## Ta₁₀NiPt (C2/m, monoclinic)
EAM (force field) results
remark: doubtful: the cell and its end members may not have kept one structure
Ta₅Pt–Ta₅Ni mixing energy (Cmmm endmembers as reference): 1.268 meV per atom

## Cs₃KH₃Br (Pmmm, orthorhombic)
DFT (r2SCAN) results
highest Gamma-point phonon wavenumber of the calculated cell: 670.2 cm^-1

## Sn4Se5 (I4/m)
hybrid DFT (HSE06) results
bulk modulus K: 44 GPa

## B1 ZnO, under uniaxial strain of -0.5% in the [111] direction
PBEsol+D4 results
remark: without LO-TO splitting
highest-frequency Γ mode without LO–TO splitting: 245 cm^-1
measured: unstrained ZnO (P63mc): highest zone-centre phonon 551.7 cm⁻¹ (single crystal, 10 K, inelastic neutron scattering)

## NiAs-type CrSe
DFT (LDA) results
remark: not the ground state
electronic density of states near the Fermi level (within about 0.2 eV): 0.744 states/eV per atom
⟨vF⟩: 3.348 10⁵ m/s
spin polarization near the Fermi level: 2.07 %
largest local spin magnetic moment μ_spin: 2.367 Bohr magnetons
measured: ordered moment 2.9 μB (powder, for Cr, in the basal plane, neutron diffraction)

## Cd₆SnO₈ (Fm3̄m, cubic)
DFT (r2SCAN) results
E_f: -1.38 eV/atom

## ZnHgS₂ (Pmn2₁, orthorhombic)
r²SCAN+D3(BJ)-ATM results
harmonic average of the effective mass of holes over crystal directions: 0.446 m₀
highest Gamma-point phonon wavenumber of the calculated cell: 324.6 cm^-1
ZnS–HgS mixing energy (P42/mnm endmembers as reference): 29.53 meV per atom

## ScInGaAl₃P₆ (P3, trigonal)
hybrid DFT (HSE06) results
harmonic average of the effective mass of holes over crystal directions: 0.708 m₀
arithmetic mean of the Voigt and Reuss shear moduli: 34.05 GPa
VRH Young's modulus: 89.61 GPa
highest Gamma-point phonon wavenumber of the calculated cell: 413.6 cm^-1
In₂GaAl₃P₆–Sc₂GaAl₃P₆ mixing energy (P31m endmembers as reference): 1.825 meV per atom
polycrystalline Poisson's ratio ν (Hill average): 0.316

## Sc₂HfCu (P4/mmm, tetragonal), under uniaxial strain of -0.5% in the [001] direction
BEEF-vdW results
mean atomic volume: 20.2 A^3/atom

## CdAs₂ (I4₁22, tetragonal)
optPBE-vdW results
remark: without LO-TO splitting
highest-frequency Γ mode without LO–TO splitting: 235 cm^-1

## GeZr3C3Sn (Pmm2)
rVV10 results
mean atomic volume: 19.4 A^3/atom

## Sb₂Se₂Te (R3̄m, rhombohedral), under 6 GPa
r²SCAN+D3(BJ) results
lowest Γ-point phonon frequency excluding acoustic modes (imaginary reported as negative): 67.08 cm^-1

## half-Heusler LiAlSn (F4̄3m, cubic)
AM05 results
E_f: -0.14 eV/atom

## Ca2O2Cl3 (C2/m), -3% uniaxial strain along [100], other dimensions held
DFT (r2SCAN) results
electronic density of states near the Fermi level (within about 0.2 eV): 0.635 states/eV per atom

## Rb₂CdF₄ (I4/mmm, tetragonal)
WC results
remark: without LO-TO splitting
highest-frequency Γ mode without LO–TO splitting: 412 cm^-1

## ScAgGa (P6̄m2, hexagonal), uniaxially strained by +1.5% along [11̄00], zero transverse strain
DFT (PBEsol) results
lowest Γ-point phonon frequency excluding acoustic modes (imaginary reported as negative): 93.14 cm^-1